Simulation summary

Compound	Space group	Case	experiment	Method	Remark	Average volume per atom [Å³/atom]
BaHN	I4mm, no. 107	-	-	HSE	-	17
AlBAs₂	P-4m2, no. 115	-	-	MS2	-	18
Y₂MoO₆	I-42m, no. 121	-	Y2MoO6 (C2/c): volume 12.70 Å³/atom (diffraction)	HSE	-	14
NbCo2Zn	Fm-3m	+2.4% biaxial strain in the (001) plane	-	HSE	doubtful	14
Sr₃SSe₂	P-3m1, no. 164	at a pressure of 0.5 GPa	-	PBEsol+D3(BJ)	-	27
Si₅C₃	I-42m, no. 121	ε_[001] = +1.5%, uniaxial	-	MS-PBEl	-	13
BaAs	P-6m2, no. 187	-	-	DFT-LDA	-	34
elemental nitrogen	C222₁, no. 20	at a pressure of 2 GPa	-	r2SCAN+D3(BJ)	doubtful: two programs disagree under rVV10	16
ordered Cd₀.₅Hg₀.₅S₀.₅Te₀.₅	Cm, no. 8	-	-	PET-OMAD-S (machine-learned potential)	-	29
rhenium(VI) oxide	P4/mmm, no. 123	-	ReO3 (Pm-3m): volume 13.02 Å³/atom (diffraction)	rev-vdW-DF2	-	13
NbWAl	Imma, no. 74	-	-	OFR2	-	16
K₂PtS₂	Immm, no. 71	-	volume 23.82 Å³/atom (diffraction)	PET-OMAD-S (machine-learned potential)	-	24
ZnInAsSe	R3m	-	-	HSE	-	26
ordered Mg₀.₅Zn₀.₅SnAs₂	Pc, no. 7	-	-	PET-OMat-S (machine-learned potential)	-	28
Pb₃CdSeTe₃	Amm2, no. 38	-	-	r²SCAN	-	33
ordered Sn₀.₅Si₀.₅O₂	I-4, no. 82	+1.5% (001) biaxial strain	-	GAM	-	19